Simulation summary

Crystal, Symmetry, Case, measured, Theory, Remark, Result
ordered Sn₀.₆Ge₀.₄, Cm, shear strain of +3.6% between the [100] and [010] directions, -, HSEsol, -, theoretical energy gap 0.00 eV
CuAlF₆, R3̄, -, -, PBEsol+DMFT, -, largest screened d-shell local moment in the paramagnetic phase 1.802 μ_B; largest instantaneous d-electron local moment 1.848 μ_B
KBaSrO₆At, F4̄3m, -, -, DD-PBE0, -, theoretical energy gap 4.14 eV
ordered CuCNTe₀.₅Se₀.₅, P3m1, -, -, LAK, -, theoretical smallest direct gap 1.372 eV
ZrNiAuSi₂, I4̄m2, lattice fixed to that of ZrNiCuSi₂, -, PBEsol, -, compression modulus 260 GPa
ordered Nb₂MoSi₁.₅Ge₀.₅, Immm, -, -, HISS, -, theoretical energy gap 0.00 eV
ordered Mg₀.₅Zn₀.₅SnP₂O₈, C2/m, -, -, r2SCAN, -, volume 11.4 A^3/atom
CuAu-type NbIr, -, "-2.4% biaxial strain in (100), no Poisson relaxation", -, vdW-DF3-opt2, -, mean density of states in a window of roughly ±0.2 eV centred on E_F 0.757 states/eV per atom; mean magnitude of the group velocity on the Fermi surface 6.578 10⁵ m/s; strain-induced change in total energy 40.92 meV per atom; mean in-plane stress (negative in compression) -17.88 GPa
Mn₅Co₆Si, Immm, under biaxial strain of +4.5% in the (001) plane, -, SOGGA11, -, mean density of states in a window of roughly ±0.4 eV centred on E_F 0.801 states/eV per atom; electron spin polarization in an energy window around E_F 62.88 %; max. atomic spin moment m_s 2.790 μ_B
HfO2, Pca21, -, HfO2 (P21/c): volume = 11.53 Å³/atom (diffraction), r2SCAN, -, volume 11.1 A^3/atom
Cu4Ge2Se3S3, Pmm2, Pmm2 order with 56% unlike pairs, -, HSE06, doubtful, theoretical smallest direct gap 0.259 eV
Nb₃HfO₈, Pmmm, lattice fixed to that of Nb₃VO₈, -, LDA, -, mean density of states in a window of roughly ±0.4 eV centred on E_F 0.468 states/eV per atom
PdCu, Pnma, -, PdCu (Pm-3m): volume = 13.34 Å³/atom (diffraction), r2SCAN, -, volume 13.3 A^3/atom
Nb₂Rh₂AlSb, I4̄2d, -, -, PET-OMAD-S (machine-learned potential), -, compression modulus 177 GPa
KBe₂BO₃F₂, R3̄c, -, -, PBEsol, -, formation energy from the elements -2.88 eV atom⁻¹
Cu₂VGaO₄, P6̄m2, -, -, r2SCAN, -, max. atomic spin moment m_s 1.627 μ_B